ZnSiN₂ (zinc silicon nitride) in R-3m, (11-20) face, 8.5 Å film | DFT (PBE) | computed bandgap energy: 1.27 eV
Cd3FeO4 in Fmmm | DFT (PBE) (remark: not the ground state) | computed bandgap energy: 0.00 eV
ZrPtS₂Te₂ in Pm | DFT-LDA | computed bandgap energy: 0.00 eV
HfTiSi₂(010) surface in Pmc2₁, 5.1 Å film | r2SCAN+D3(BJ)-ATM+SOC | computed bandgap energy: 0.00 eV
GeSc2Se2Te2 in Imm2, (010) surface, 8.6 Å film | DFT (PBEsol) | computed bandgap energy: 0.54 eV
PtS2 in Pa-3, (001) surface, 8.7 Å film | DFT (PBEsol) (remark: doubtful: the cells may differ in a second way, such as a distortion that only some of them made, so their differences needn't come from the stated change) | computed bandgap energy: 0.33 eV; vs experiment: bulk PtS2 (P-3m1): band gap 0.95 eV (layer-type structure)
wurtzite GaN in P63mc, (10-10) surface, 13.8 Å film | HSE06@PBE | computed bandgap energy: 2.88 eV; vs experiment: bulk GaN (P63mc): band gap 3.5 eV (bulk)
ε-indium sulfide(0001) surface, 8.7 Å film | HSE06@PBE | computed bandgap energy: 2.71 eV; vs experiment: bulk In2S3 (β, I41/amd): band gap 2.0 eV
IrS2 in Pa-3 | DFT (PBE) | computed bandgap energy: 0.00 eV; vs experiment: IrS2 (Pnma): optical gap 0.9 eV (300 K, direct)
CdZnNbVO₇ in P1 | PBE0 | computed bandgap energy: 5.13 eV
WSSe in P-3m1, two-dimensional structure, 1 layer | hybrid DFT (HSE06) | computed bandgap energy: 2.40 eV; vs experiment: WSSe (P3m1): optical gap 1.9 eV (film, 1 layer, 0 K, photoluminescence)
CdI2-type magnesium iodide, two-dimensional structure, 2 layers | DFT-LDA | computed bandgap energy: 3.51 eV
InLiO(110) surface in P4/mmm, 6.2 Å film | DFT (PBE) | computed bandgap energy: 0.00 eV
InGa₃SeS₃ in P3m1 | r2SCANh+D4 | computed bandgap energy: 2.16 eV
α-tungsten diphosphide(100) surface, 7.4 Å film | optB88-vdW | computed bandgap energy: 0.00 eV; vs experiment: bulk WP2 (Cmc21): band gap 0 eV (a metal, no gap)
wurtzite silicon carbide(10-10) surface, 10.7 Å film, hydrogen-capped | hybrid DFT (HSE06) | computed bandgap energy: 3.72 eV; vs experiment: bulk SiC (2H, P63mc): band gap 3.3 eV (298 K, indirect, approximate)
MoSeTe, two-dimensional structure | HSE06@PBE | computed bandgap energy: 1.71 eV
monoclinic InGaO₃ | HSE06@PBE | computed bandgap energy: 2.73 eV; vs experiment: band gap 3.3 eV (β-Ga2O3 type, approximate)
GeSiO4 in P21/c, (001) surface, 7.0 Å film | HSE06@PBE | computed bandgap energy: 4.83 eV
gamma-indium monoselenide, two-dimensional structure, 3 layers | DFT-LDA | computed bandgap energy: 0.59 eV; vs experiment: InSe (R3m): optical gap 2.84 eV (nanostructure, 1 layer, 300 K, Photoluminescence)
Pt (platinum) in Fm-3m, (110) face, 9.7 Å film | DFT (PBE) | computed bandgap energy: 0.00 eV; vs experiment: bulk Pt (Fm-3m): band gap 0 eV (a metal, no gap)
GaAlN2 in Pmn21, (100) surface, 4.8 Å film | HSE06@PBE | computed bandgap energy: 2.74 eV
wurtzite cadmium sulfide(11-20) surface, 4.2 Å film | PBE0@PBE | computed bandgap energy: 3.98 eV; vs experiment: bulk CdS (hexagonal, P63mc): band gap 2.42 eV
RuNi(10-10) surface in R-3m, 6.0 Å film | DFT (PBE) | computed bandgap energy: 0.00 eV